{"formula": "(1 0 0) Mg2Zn3Se5 surface", "sg": "I-4m2", "case": "6.1 Å slab", "xc": "HSE06 hybrid DFT", "valence band maximum below the vacuum level [eV]": 6.23}
{"formula": "YSeF", "sg": "Pnma", "case": "neutral V_Y, 24-atom supercell, referenced to the pure elements", "xc": "MACE-MPA-0+D3(BJ) (machine-learned potential)", "remark": "doubtful: the cell, or its vacuum, may be too small for this result", "formation energy E_f [eV]": 6.27}
{"formula": "BaCoGa6", "sg": "P4/mmm", "xc": "DFT-LDA", "ΔEf [eV per atom]": -0.36}
{"formula": "LuPd2Si2", "sg": "I4/mmm", "case": "neutral Si vacancy, 25-atom cell", "xc": "HSE06 hybrid DFT", "DOS within ~0.4 eV of EF [states/eV per atom]": 0.386}
{"formula": "MnGa4", "sg": "R-3m", "case": "Al_Ga, 1 in every 24 substituted", "xc": "r2SCAN meta-GGA", "DOS within ~0.4 eV of EF [states/eV per atom]": 0.243, "total magnetic moment per cell [Bohr magnetons]": 0.000, "highest spin magnetic moment among all atomic sites [Bohr magnetons]": 1.798}
{"formula": "FeB", "sg": "I4_1/amd", "xc": "GGA-PBEsol", "DOS within ~0.4 eV of EF [states/eV per atom]": 0.698, "spin polarization near the Fermi level [%]": -60.06, "highest spin magnetic moment among all atomic sites [Bohr magnetons]": 1.360, "measured": "FeB (Pnma): ordered moment 1.1 μB (for Fe, 4 K, magnetisation)"}
{"formula": "(1 0 0) V2In surface", "sg": "I4/mmm", "case": "4.7 Å slab", "xc": "HSE06 hybrid DFT", "work function φ [eV]": 3.53}
{"formula": "Zr2Sn3Se10", "sg": "C2/m", "case": "neutral Zr interstitial, 30-atom cell, from the pure elements", "xc": "MACE-MPA-0+D3(BJ) (machine-learned potential)", "formation energy E_f [eV]": -3.22}